DFT (PBEsol) gives AlGaNa6F12 (R-3m, No. 166) a mass density of 2.978 g/cc, an average distance from each atom to its closest neighbor of 2.024 Å, a cell parameter a of 5.720 Å, a c lattice constant of 27.32 Å and an average Na-site bond length (first coordination sphere) of 2.779 Å. PBE+D3(BJ) gives Sb2In2Se3Te3 (Pm) a mass density of 6.149 g/cc, an average distance from each atom to its closest neighbor of 2.795 Å, a cell parameter a of 10.80 Å, a lattice parameter b of 4.090 Å, a c lattice constant of 13.36 Å and a conventional unit-cell parameter β of 90.83 °. DFT (PBE) gives AlGaInP3 (Imm2, No. 44) a mass density of 3.730 g/cc, an average distance from each atom to its closest neighbor of 2.422 Å, a cell parameter a of 3.990 Å, a lattice parameter b of 3.996 Å, a c lattice constant of 17.00 Å and a mean distance between the phosphorus site and the 4 closest atoms of 2.450 Å. DFT (PBE) gives Cu6B2C3O3 (Pmm2, No. 25) a mass density of 5.407 g/cc, an average distance from each atom to its closest neighbor of 1.720 Å, a cell parameter a of 2.815 Å, a lattice parameter b of 5.854 Å, a c lattice constant of 9.077 Å and an average Cu-site bond length (first coordination sphere) of 2.207 Å. DFT (PBE) gives TiZr2HfN4 (Imma, No. 74) (Imma order with 46% unlike pairs) a mass density of 8.442 g/cc, an average distance from each atom to its closest neighbor of 2.230 Å, a cell parameter a of 6.365 Å, a lattice parameter b of 6.380 Å and a c lattice constant of 9.007 Å. DFT (PBE) predicts that ferroelectric NbLiO3 has a mass density of 4.518 g/cc, an average distance from each atom to its closest neighbor of 1.924 Å, a cell parameter a of 5.185 Å, a c lattice constant of 14.00 Å and a d_min(Nb–any atom) of 1.885 Å. As measured, it has a density of 4.628 g/cm³ (ilmenite, single crystal) and a = 5.147, c = 13.856 Å (trigonal R3c, 298 K). DFT (PBEsol) predicts that Bi (I4_1/amd, No. 141) has a mass density of 10.72 g/cc, an average distance from each atom to its closest neighbor of 3.241 Å, a cell parameter a of 6.270 Å, a c lattice constant of 3.293 Å and a mean distance between the bismuth site and the 6 closest atoms of 3.259 Å. In experiments on Bi (native bismuth, R-3m), the density is 9.8 g/cm³. DFT (PBE) gives ZrPbO3 (Amm2, No. 38) (remark: doubtful) a mass density of 7.666 g/cc. As measured, ZrPbO3 (Pbam) has a density of 8.3 g/cm³. DFT (PBE) gives NiFe2 (Cmmm, No. 65) a mass density of 8.211 g/cc, an average distance from each atom to its closest neighbor of 2.494 Å, a cell parameter a of 3.491 Å, a lattice parameter b of 10.95 Å and a c lattice constant of 3.606 Å. DFT (PBE) predicts that Al2CuCo (P4/mmm, No. 123) has a mass density of 5.900 g/cc, an average distance from each atom to its closest neighbor of 2.527 Å, a cell parameter a of 4.137 Å, a c lattice constant of 2.902 Å and a mean distance between the copper site and the 8 closest atoms of 2.527 Å. DFT (PBEsol) predicts that Be3HgS2Se2 (P3m1, No. 156) has a mass density of 5.176 g/cc, an average distance from each atom to its closest neighbor of 2.179 Å, a cell parameter a of 3.671 Å, a c lattice constant of 12.37 Å and a mean distance between the beryllium site and the 4 closest atoms of 2.205 Å. DFT (PBE) predicts that Zr4H5 (P-42m, No. 111) has a mass density of 5.787 g/cc, an average distance from each atom to its closest neighbor of 2.053 Å, a cell parameter a of 4.613 Å, a c lattice constant of 4.988 Å and a mean distance between the zirconium site and the 5 closest atoms of 2.061 Å. DFT (PBE) gives TaSbS5 (I4mm, No. 107) a mass density of 3.175 g/cc, an average distance from each atom to its closest neighbor of 2.359 Å, a cell parameter a of 6.721 Å, a c lattice constant of 10.72 Å and a mean distance between the sulfur site and the 2 closest atoms of 2.490 Å. rVV10 gives B2NSb (P-6m2, No. 187) a mass density of 3.992 g/cc, an average distance from each atom to its closest neighbor of 1.944 Å, a cell parameter a of 3.368 Å, a c lattice constant of 6.664 Å and a mean distance between the antimony site and the 3 closest atoms of 1.944 Å. DFT (PBE) predicts that FeNiF4 (Cmmm) has a mass density of 4.380 g/cc, an average distance from each atom to its closest neighbor of 2.011 Å, a cell parameter a of 6.667 Å, a lattice parameter b of 6.754 Å, a c lattice constant of 3.208 Å and a mean distance between the nickel site and the 6 closest atoms of 2.068 Å. DFT (PBEsol) gives SnSiSb2 (P4/mmm, No. 123) a mass density of 6.956 g/cc, an average distance from each atom to its closest neighbor of 3.041 Å, a cell parameter a of 3.467 Å, a c lattice constant of 7.750 Å and a mean distance between the tin site and the 8 closest atoms of 3.319 Å. rVV10 gives CdPbPF (P4/nmm, No. 129) a mass density of 7.356 g/cc, an average distance from each atom to its closest neighbor of 2.659 Å, a cell parameter a of 4.246 Å, a c lattice constant of 9.256 Å and a mean distance between the lead site and the 4 closest atoms of 2.573 Å. DFT (PBEsol) gives cubic SnBaO3 (Pm-3m, No. 221) a mass density of 7.154 g/cc, an average distance from each atom to its closest neighbor of 2.237 Å, a cell parameter a of 4.132 Å and a mean distance between the tin site and the 6 closest atoms of 2.066 Å. Experimentally, it has a density of 7.24 g/cm³ (cubic, 298 K) and a = 4.117 Å (cubic). DFT (PBE) predicts that TaNbC2 (P-6m2) has a mass density of 9.384 g/cc, an average distance from each atom to its closest neighbor of 2.140 Å, a cell parameter a of 3.706 Å, a c lattice constant of 4.431 Å and a mean distance between the carbon site and the 4 closest atoms of 2.159 Å. DFT (PBE) gives PdRb2Cl4 (P4/mmm, No. 123) a mass density of 2.899 g/cc, an average distance from each atom to its closest neighbor of 2.648 Å, a cell parameter a of 7.349 Å, a c lattice constant of 4.445 Å and a mean distance between the rubidium site and the 8 closest atoms of 3.429 Å. Experimentally, it has a = 7.27 Å (tetragonal, X-ray diffraction). PBE+D3(BJ) gives Ta2SSe3 (P3m1, No. 156) a mass density of 8.602 g/cc, an average distance from each atom to its closest neighbor of 2.552 Å, a cell parameter a of 3.393 Å, a c lattice constant of 12.21 Å and a mean distance between the tantalum site and the 6 closest atoms of 2.563 Å. DFT (PBEsol) gives In3NAs2 (P3m1) a mass density of 5.981 g/cc, an average distance from each atom to its closest neighbor of 2.395 Å, a cell parameter a of 4.023 Å, a c lattice constant of 10.07 Å and a mean distance between the nitrogen site and the 4 closest atoms of 2.322 Å. DFT (PBEsol) gives TiV4Mo (F-43m) a mass density of 6.850 g/cc, an average distance from each atom to its closest neighbor of 2.600 Å, a cell parameter a of 6.959 Å and a mean distance between the titanium site and the 16 closest atoms of 2.917 Å. DFT (PBEsol) predicts that KSbO3 (Pm-3m, No. 221) (at 2 GPa) has a mass density of 5.575 g/cc, an average distance from each atom to its closest neighbor of 2.145 Å and a mean distance between the antimony site and the 6 closest atoms of 1.981 Å. DFT (PBEsol) predicts that HgTe (F-43m) (+2.4% uniaxial strain along [001]) has a mass density of 7.839 g/cc, an average distance from each atom to its closest neighbor of 2.827 Å, a shortest bond length from Hg to its first coordination sphere of 2.827 Å, a maximum first-shell Hg–neighbour separation r_max of 2.827 Å and a mean strain normal to the load axis of -0.977 %. When unstrained HgTe (F-43m) is measured, the density is 8.17 g/cm³. DFT (PBEsol) predicts that Pd (Fm-3m, No. 225) has a mass density of 12.10 g/cc, an average distance from each atom to its closest neighbor of 2.744 Å, a cell parameter a of 3.881 Å and a d_min(Pd–any atom) of 2.744 Å. Measurements on it find a density of 12 g/cm³ (at STP) and a = 3.89 Å (cubic). DFT (PBEsol) predicts that double perovskite TaYBa2O6 (Fm-3m, No. 225) has a mass density of 7.141 g/cc, an average distance from each atom to its closest neighbor of 2.211 Å, a cell parameter a of 8.415 Å and a mean distance between the tantalum site and the 6 closest atoms of 1.991 Å. As measured, it has a = 8.435 Å (diffraction). DFT (PBE) gives Li2DyIn (Fm-3m) a mass density of 5.707 g/cc, an average distance from each atom to its closest neighbor of 3.019 Å, a cell parameter a of 6.972 Å and a mean distance between the dysprosium site and the 8 closest atoms of 3.019 Å. DFT (PBEsol) gives ScCa2AsO6 (I4/m, No. 87) a mass density of 4.379 g/cc, an average distance from each atom to its closest neighbor of 1.979 Å, a cell parameter a of 5.376 Å, a c lattice constant of 7.768 Å and a mean distance between the arsenic site and the 6 closest atoms of 1.840 Å. DFT (r2SCAN) gives RbPF6 (R-3) a mass density of 3.374 g/cc, an average distance from each atom to its closest neighbor of 1.786 Å, a c lattice constant of 7.364 Å and a mean distance between the phosphorus site and the 6 closest atoms of 1.618 Å. DFT (PBEsol) gives BaPbZr2O6 (Pmm2) a mass density of 7.081 g/cc, an average distance from each atom to its closest neighbor of 2.184 Å, a cell parameter a of 4.171 Å, a lattice parameter b of 8.333 Å, a c lattice constant of 4.203 Å and a mean distance between the zirconium site and the 6 closest atoms of 2.098 Å. PBE+D3(BJ) predicts that MoReS4 (P-6m2, No. 187) has a mass density of 6.676 g/cc, an average distance from each atom to its closest neighbor of 2.398 Å, a cell parameter a of 3.142 Å, a c lattice constant of 11.94 Å and a mean distance between the rhenium site and the 6 closest atoms of 2.397 Å.